Calculations on Lu$_{2}$ZnO$_{4}$ [Pmn2$_{1}$, no. 31] with r2SCAN meta-GGA yield a theoretical smallest direct band-gap energy E$_{g}$,dir of 3.24 eV. With HSE06 hybrid DFT, we obtain for KSrGd2Y3O5Cl6 [Cm] a theoretical smallest direct band-gap energy E$_{g}$,dir of 0.94 eV, a ρ$_{calc}$ of 3.86 g/cm³ and a decomposition energy (negative if stable) of 72 meV/atom. With HSE06 hybrid DFT, we obtain for AgNi$_{2}$N$_{4}$F$_{5}$ [I4/mmm, no. 139] a theoretical smallest direct band-gap energy E$_{g}$,dir of 4.08 eV. Calculations on CsBAsO$_{4}$F [P2$_{1}$3, no. 198] with HSEsol yield a theoretical smallest direct band-gap energy E$_{g}$,dir of 6.80 eV, a ρ$_{calc}$ of 4.05 g/cm³ and a decomposition energy (negative if stable) of -39 meV/atom. With r2SCAN meta-GGA, we obtain for YCu$_{3}$O$_{6}$ [P6$_{3}$mc, no. 186] a theoretical smallest direct band-gap energy E$_{g}$,dir of 0.93 eV. Calculations on MgSc$_{2}$ZrO$_{6}$ [R3, no. 146] with HSE06 hybrid DFT yield a theoretical smallest direct band-gap energy E$_{g}$,dir of 6.30 eV. With HSE06 hybrid DFT, we obtain for PbHfO$_{4}$ [P2/c, no. 13] a theoretical smallest direct band-gap energy E$_{g}$,dir of 3.27 eV and a theoretical band gap with SOC of 3.19 eV. Calculations on Fe$_{4}$OTe$_{5}$ [Pmc2$_{1}$, no. 26] with HSE06 hybrid DFT yield a theoretical smallest direct band-gap energy E$_{g}$,dir of 1.05 eV and a theoretical band gap with SOC of 1.01 eV. With r²SCAN+U, we obtain for CaMnO(SeO$_{3}$) [P2$_{1}$/c, no. 14] a theoretical smallest direct band-gap energy E$_{g}$,dir of 2.95 eV. Calculations on zirconium dioxide (ZrO$_{2}$) [Pa$\bar{3}$, no. 205] with HSE06 hybrid DFT yield a theoretical smallest direct band-gap energy E$_{g}$,dir of 5.61 eV and a theoretical band gap with SOC of 4.89 eV. Experimentally, ZrO2 (monoclinic, P21/c) has a smallest direct gap of 5.3 eV (electron energy loss spectroscopy). Experimentally, ZrO2 (phase not stated) has a band gap of 5.8 eV (indirect). Calculations on SrMn$_{3}$O$_{4}$ [P$\bar{4}$3m, no. 215] with HSE06 hybrid DFT yield a theoretical smallest direct band-gap energy E$_{g}$,dir of 2.42 eV, a ρ$_{calc}$ of 4.43 g/cm³ and a decomposition energy (negative if stable) of 97 meV/atom. Calculations on WO(BO3) [Cmm2] with r²SCAN+U yield a theoretical smallest direct band-gap energy E$_{g}$,dir of 1.10 eV. With r²SCAN+U, we obtain for NiCr$_{2}$ReO$_{6}$ [R$\bar{3}$, no. 148] a theoretical smallest direct band-gap energy E$_{g}$,dir of 2.52 eV. Calculations on Ag2CuO(SeO3) [Pc] with r²SCAN+rVV10 yield a theoretical smallest direct band-gap energy E$_{g}$,dir of 0.71 eV. With r2SCAN meta-GGA, we obtain for Ag2SiO3 [Cmc21] a theoretical smallest direct band-gap energy E$_{g}$,dir of 0.89 eV. Calculations on NbO2F [Cc] with r2SCAN meta-GGA yield a theoretical smallest direct band-gap energy E$_{g}$,dir of 2.78 eV. In experiments on NbO2F (ReO3 type, Pm-3m), the optical gap is 3.1 eV (diffuse reflectance). With HSE06 hybrid DFT, we obtain for Sr$_{2}$GaRuO$_{6}$ [Pm$\bar{3}$m, no. 221] a theoretical smallest direct band-gap energy E$_{g}$,dir of 1.95 eV, a ρ$_{calc}$ of 6.19 g/cm³ and a decomposition energy (negative if stable) of 40 meV/atom. Calculations on rhodium sesquioxide(II) (non-spin-polarized) with r²SCAN+rVV10 yield a theoretical smallest direct band-gap energy E$_{g}$,dir of 1.00 eV. As measured, Rh2O3 (III, Pbca) has a band gap of 1.2 eV. Calculations on silicon monoxide (SiO) [Cmcm, no. 63] with HSE06 hybrid DFT yield a theoretical smallest direct band-gap energy E$_{g}$,dir of 1.02 eV. Calculations on BaAgAs [P63/mmc] with HSEsol yield a theoretical smallest direct band-gap energy E$_{g}$,dir of 0.67 eV, a theoretical band gap with SOC of 0.60 eV, a ρ$_{calc}$ of 6.60 g/cm³ and a decomposition energy (negative if stable) of -100 meV/atom. With r²SCAN+U, we obtain for NiInO3 [R3] a theoretical smallest direct band-gap energy E$_{g}$,dir of 0.78 eV. Calculations on SiI4 [Pbcn] with HSE06 hybrid DFT yield a theoretical smallest direct band-gap energy E$_{g}$,dir of 3.68 eV. Calculations on Ba$_{2}$CuO$_{2}$(BO$_{3}$) [P2/m, no. 10] with r2SCAN meta-GGA yield a theoretical smallest direct band-gap energy E$_{g}$,dir of 1.15 eV. With r2SCAN meta-GGA, we obtain for SrZnTi$_{2}$N$_{4}$ [P2$_{1}$3, no. 198] a theoretical smallest direct band-gap energy E$_{g}$,dir of 2.72 eV.